Simulation summary

- barium zirconium trisulfide in P3m1, #156, (11-20) face, 6.7 Å thick film: PBEsol calculated Eg (direct) 1.934 eV [measured: bulk BaZrS3 (Pnma): band gap 1.78 eV (powder, diffuse reflectance)]
- sodium tetraselenophosphate in P-421c, #114, (100) face, 11.1 Å thick film: PBE0@PBE conduction band minimum below the vacuum level 3.3 eV
- MnMoO4 in P2/c, neutral Mn-on-Mo antisite, 24-atom cell, from the pure elements: r2SCAN (remark: not the ground state) defect formation energy -0.3 eV
- Pt3Ga7 in Im-3m, neutral Ga vacancy (7-fold site), 40-atom cell: PBEsol average outward relaxation of the first-neighbor shell around the defect -0.016 Å, largest displacement magnitude among host-lattice atoms 0.282 Å
- Fe2Ni3 in C2/m, (100) surface, 3.6 Å film: PBEsol largest on-site spin moment 2.874 μB
- Zn13Na in Fm-3c, #226, neutral Zn vacancy (12-fold site), 28-atom simulation cell: PBEsol average outward relaxation of the first-neighbor shell around the defect -0.085 Å, largest displacement magnitude among host-lattice atoms 0.093 Å
- wurtzite gallium monoarsenide, (10-10) face, 3.4 Å thick film: revPBE+D3(BJ) conduction band minimum below the vacuum level 3.3 eV [measured: GaAs (cubic, F-43m): electron affinity 4.07 eV]
- HfZrTiN3 in P3m1, neutral Ti-on-Zr antisite, under +1.5% of biaxial strain in the (0001) plane, 24-atom cell: LDA density of electronic states g(E) within roughly 0.4 eV on either side of the Fermi level 0.357 states/eV per atom
- Ta3CN2 in R32, #155, O-for-N substitution, 1 in every 8 substituted: optB88-vdW (remark: doubtful) density of electronic states g(E) within roughly 0.4 eV on either side of the Fermi level 0.360 states/eV per atom
- Ti2CS in P63/mmc, #194: r2SCAN unit-cell parameter a 3.206 Å, c-axis length 11.23 Å [measured: a = 3.209, c = 11.21 Å (Ti4C2S2 type, 298 K)]
- Ge2SSe in P21/m, sheet, 2 layers: r2SCAN+rVV10 conduction band minimum below the vacuum level 3.5 eV
- Ga3AlBAs5 in R3m, #160: PBEsol+D3 calculated energy band gap 0.0 eV
- rock-salt NbC in Fm-3m, (001) surface, 11.1 Å film: optB88-vdW density of electronic states g(E) within roughly 0.2 eV on either side of the Fermi level 0.369 states/eV per atom
- tetragonal bismuth(III) oxychloride, 2D form, 2L: HSE06@PBE E_vac − E_VBM 8.2 eV
- Cd2HgSTe2 in P3m1, Bi substituting for Te (next to 1 Cd and 3 Hg), 1 in 8: r2SCAN (remark: doubtful: the moment doesn't fit the electron count, so bands are partly filled on this k-mesh) total spin moment per cell 0.555 μB, largest on-site spin moment 0.126 μB
- Ga4ZnHgS8 in P1, #1: PBE unit-cell parameter a 5.264 Å, b lattice parameter 6.751 Å, c-axis length 10.06 Å